DFT results

At the GW (G0W0@HSE06) level, S1 Se9 Sn3 Ti2 (P3m1, #156) (on the lattice of Sn3Zr2SSe9) shows a calculated lowest direct band-gap energy E_dir of 1.270 eV.
At the HSE06+D3 level, C₉H₁₀N₂ (P2₁, #4) shows a calculated lowest direct band-gap energy E_dir of 5.220 eV and a hole effective mass (harmonic mean over directions) of 3.073 m0.
At the r²SCAN0 level, CsYCdCl6 (P312) (on the lattice of CsScCdCl6) shows a calculated lowest direct band-gap energy E_dir of 6.865 eV.
At the PBEsol+D3 level, B3AlP4 (Amm2) shows a calculated lowest direct band-gap energy E_dir of 0.327 eV.
At the r2SCAN level, Cd1 Cu2 S1 Sn1 Te3 (Cm, #8) shows a calculated lowest direct band-gap energy E_dir of 0.182 eV.
According to evGW@r²SCAN, C₈H₁₀BrNO (P1̄, #2) has a calculated lowest direct band-gap energy E_dir of 6.332 eV.
At the PBEsol level, Pb3ZnS4 (Pmn21) (on the lattice of Pb3SnS4) shows a calculated lowest direct band-gap energy E_dir of 0.764 eV.
According to HSE06, indium(III) arsenate (P2₁/c, #14) has a calculated lowest direct band-gap energy E_dir of 2.428 eV.
According to HSE06, magnesium tin nitride (R3̄m, #166) has a calculated lowest direct band-gap energy E_dir of 3.489 eV and a hole effective mass (harmonic mean over directions) of 0.864 m0. When MgSnN2 (alloy, Fm-3m) is measured, the band gap is 2.3 eV.
According to HSE06, lead-tin yellow type I (I4/mmm, #139) has a calculated lowest direct band-gap energy E_dir of 3.158 eV.
At the r²SCAN+D3(BJ) level, C₁₄H₁₀N₄O₄ (P1̄, #2) shows a calculated lowest direct band-gap energy E_dir of 2.903 eV.
At the HSEsol level, HfZr2S4Se2 (P-3m1) shows a calculated lowest direct band-gap energy E_dir of 1.968 eV and a median of the energy distribution of optical transitions of 4.723 eV.